DFT results

We ran r2SCAN+rVV10 on AgGaTeSe [No. 24] and found that its shear modulus G is 16 GPa and its E is 43 GPa.
We ran r2SCAN+U on Ni₃O₂(BO₃) [No. 55] and found that its cell volume per atom is 9 Å³/atom.
When Sc₄GeTe₃ [No. 65] is calculated with Eliashberg theory (on r2SCAN's linear response, with PBEsol's spin-orbit correction), the r2SCAN electronic specific heat coefficient γ, including any spin-orbit correction is 12.19 mJ/(mol K²), the r2SCAN superconducting critical temperature from the anisotropic Eliashberg equations with any spin–orbit coupling (SOC) correction applied is 0.0 K, the r2SCAN e-ph coupling parameter λ (incl. SOC correction, if any) is 0.27, the isotropic Eliashberg Tc (r2SCAN, SOC-corrected where applicable) is 0.0 K, the λ⟨ω²⟩ is 105.9 meV² and the logarithmic moment ω_log of the Eliashberg spectral function at the r2SCAN level, after any spin-orbit correction is 16.7 meV.
When Mg2Pd3In3 [R-3m] is calculated with r2SCAN meta-GGA, the ρλ product is 12.0 10⁻¹⁶ Ω m², the best-axis resistivity scaling figure of merit ρ0 × λ is 10.7 10⁻¹⁶ Ω m², the highest ρλ among the transport axes is 16.2 10⁻¹⁶ Ω m² and the majority-minus-minority spin polarisation of the current is 0.00 %.
We ran r2SCAN with the coupling to phonons on Sc₂BeSi₃ (scandium beryllium silicide) [No. 69] and found that its r2SCAN electronic specific heat coefficient γ, including any spin-orbit correction is 2.44 mJ/(mol K²).
We ran HSE06 hybrid DFT on Hg₄BeSe₅ (mercury beryllium selenide) [No. 82] and found that its calculated Eg is 0.6 eV.
When ErFe₅Al₇ intermetallic [No. 44] is calculated with r2SCAN+DMFT at 600 K with a fixed double counting, the resistivity change with the assumed scattering rate scaled by 0.1 is 9 %, the paramagnetic PF (DMFT, 600 K) is 0.2 μW/(cm K²) and the κe(600 K) from paramagnetic DMFT is 10.3 W/mK.
When ZnSnAsP [No. 24] (temperature: 300) is calculated with Boltzmann equation in PET-MAD, on a structure that the potential relaxed and DFT didn't, the relative coherence contribution to the lattice thermal conductivity at 300 K (BTE, machine-learned potential) is 0.00 %, the Γ_4ph/Γ_total of heat-carrying modes (300 K, BTE, ML potential) is 11.0 %, the phonon mean free path at 50% cumulative lattice thermal conductivity at 300 K (BTE, machine-learning potential) is 520.9 nm, the MLIP lattice thermal conductivity in the a direction at 300 K from the phonon BTE is 22.15 W/mK, the κ_lat along the b axis at 300 K from the phonon Boltzmann equation with a machine-learned potential is 22.66 W/mK and the c-axis phonon thermal conductivity κph at T = 300 K (Boltzmann transport equation, MLFF) is 20.63 W/mK. When ZnSnAsP (alloy, I-42d) is measured, the thermal conductivity is 2.3 W/(m K) (300 K, flash thermal diffusivity).
We ran rev-vdW-DF2 on Ca2Ga2Br [P63/mmc] and found that its formation energy from the elements is -1.0 eV per atom.
We ran Boltzmann equation in r2SCAN on MnTi3Se6 [R-3] and found that its wave-like tunneling fraction of the lattice thermal conductivity at 300 K from the Boltzmann transport equation with r2SCAN is 10.05 % and its r2SCAN average phonon linewidth-to-frequency ratio at 300 K is 3.3 %.
When Cu2SiS3 [Cmc21] is calculated with r2SCAN+rVV10, the cell volume per atom is 17 Å³/atom.
When YAg₃Se₃ (yttrium silver selenide) [No. 162] is calculated with HSE06 hybrid DFT, the cell volume per atom is 24 Å³/atom.
When Sc₂HfSe₄ (scandium hafnium selenide) [No. 12] is calculated with r2SCAN meta-GGA, the cell volume per atom is 22 Å³/atom.
We ran r2SCANh on BaSc₂(SeO₃)₄ [No. 2] and found that its net magnetization is 0.0 μB/atom.
When Zn₂V₄O₉ (zinc vanadium oxide) [No. 15] is calculated with r2SCAN+U, the theoretical density is 5.12 g/cm^3 and the E_hull (compound itself excluded from the hull) is 42 meV per atom.
When RbCdScTe₃ (rubidium cadmium scandium telluride) [No. 63] is calculated with r2SCAN+rVV10 (remark: with a line 82% as strong at 78 cm⁻¹), the phonon frequency ω of the strongest Raman-active mode with ω > 50 cm⁻¹ is 136 1/cm.